Simulation summary

Mn4Fe2Ga3 [P-3m1]; r²SCAN; bulk modulus B 98 GPa
B2S3 [R3], (11-20) surface; r²SCAN; surface energy 0.07 J/m²
Au5 S4 Sb1 [P-1, no. 2]; r2SCAN+rVV10; atomic volume 23.1 Å³ per atom
A15 Nb<sub>3</sub>Ge; r²SCAN; atomic volume 17.0 Å³ per atom; vs measured: volume 17.25 Å³/atom (diffraction)
Lu4TiN5 [I4/m], (001) surface; r²SCAN; surface energy 1.24 J/m²
Ca1 Cu2 Mn1 O12 Tc4 [Immm, no. 71]; r2SCAN+U+rVV10 (remark: the magnetic order is undecided); maximum local magnetic moment 4.09 μ_B; net magnetization 0.00 T; E(lowest non-FM order) − E(FM) -189 meV per magnetic atom
Cr2 Nb16 O14 Ti1 V1 [P4/mmm, no. 123]; r²SCAN; E<sub>form</sub> -1.80 eV per atom
Mg2MoO4 [P4122]; r2SCAN+U; ρ 4.39 g/cm³
Hf2 P1 S2 [P6<sub>3</sub>/mmc, no. 194]; r2SCAN+rVV10; theoretical energy band gap 0.00 eV
Cu15 Ga2 Sb3 [P3, no. 143], no spin; r2SCAN+rVV10; E<sub>form</sub> 0.06 eV per atom
chalcopyrite ZnSiN<sub>2</sub>; the RPA on the bulk modulus (on r2SCAN's orbitals); bulk modulus in the random-phase approximation 213 GPa
Al2 Mo1 Se4 [P6<sub>3</sub>/mmc, no. 194]; r2SCAN+rVV10 (remark: the magnetic order is undecided); magnetic moment per atom 0.00 μB per atom